Simulation summary

[HISS] Lu2C3N6 (R32): theoretical band gap = 5.51 eV
[hybrid DFT (HSE06)] Ga4BNP4 (R3m): theoretical band gap = 0.49 eV
[hybrid DFT (HSE06)] B3 beryllium telluride: theoretical band gap = 2.71 eV; vs lab value: band gap = 2.7 eV (zincblende)
[rSCAN] Fe3PdC (Pm-3m): theoretical band gap = 0.00 eV